Simulation summary

hexagonal ScVTe$_{4}$ (P$\bar{6}$m2)
functional: LDA
remark: doubtful: it includes the strain energy of another functional's geometry
formation enthalpy: -0.54 eV atom⁻¹

orthorhombic ordered Cd$_{0.8}$Hg$_{0.2}$Se (Imm2)
functional: PET-OMat-S (machine-learned potential)
formation enthalpy: -0.54 eV atom⁻¹

orthorhombic SrHfO$_{3}$ (Imma)
functional: PW91
remark: doubtful: it includes the strain energy of another functional's geometry
formation enthalpy: -3.50 eV atom⁻¹
measured: SrHfO3 (monoclinic): formation enthalpy = -1827 kJ/mol, or -3.787 eV/atom

Cu2AlGaSe4 (P-3m1)
functional: SevenNet-0 (machine-learned potential)
formation enthalpy: -0.35 eV atom⁻¹

cubic Si$_{3}$N$_{4}$
functional: r²SCAN
formation enthalpy: -1.12 eV atom⁻¹
measured: formation enthalpy = -776 kJ/mol (powder, oxide melt drop solution calorimetry)

trigonal VPtSSe$_{3}$ (P3m1)
functional: LDA
remark: doubtful: it includes the strain energy of another functional's geometry
formation enthalpy: -0.55 eV atom⁻¹

Pb2CuO2Cl2 (I4/mmm)
functional: rev-vdW-DF2
formation enthalpy: -1.14 eV atom⁻¹

monoclinic In$_{2}$HfSiO$_{7}$ (Cm)
functional: LDA
remark: doubtful: it includes the strain energy of another functional's geometry
formation enthalpy: -2.70 eV atom⁻¹

tetragonal ordered Ba$_{0.5}$Sr$_{0.5}$TiO$_{3}$ (P4/mmm)
functional: r²SCAN
formation enthalpy: -3.43 eV atom⁻¹

monoclinic ZrPtPd$_{2}$Ge$_{2}$ (P2/m)
functional: r²SCAN
remark: doubtful: it includes the strain energy of another functional's geometry
formation enthalpy: -0.50 eV atom⁻¹

trigonal ordered Mg$_{0.25}$Zn$_{0.75}$Se$_{0.5}$Te$_{0.5}$ (P3m1)
functional: GGA-PBEsol
formation enthalpy: -0.61 eV atom⁻¹

rhombohedral SnSi$_{4}$C$_{3}$Ge$_{2}$ (R3m)
functional: LDA
remark: doubtful: it includes the strain energy of another functional's geometry
formation enthalpy: 0.10 eV atom⁻¹

inverse perovskite Sc$_{3}$InN
functional: LDA
formation enthalpy: -1.37 eV atom⁻¹

LiPdSi2 (Cmcm)
functional: r²SCAN
remark: doubtful: it includes the strain energy of another functional's geometry
formation enthalpy: -0.29 eV atom⁻¹

orthorhombic Ti$_{2}$NbN$_{3}$ (Pmmn)
functional: rev-vdW-DF2
formation enthalpy: -1.75 eV atom⁻¹

monoclinic ordered In$_{0.5}$AlGa$_{0.5}$S$_{3}$ (Cm)
functional: SevenNet-0 (machine-learned potential)
remark: doubtful: it relaxed to a cell whose proportions differ from the given one's by over 8%
formation enthalpy: -0.79 eV atom⁻¹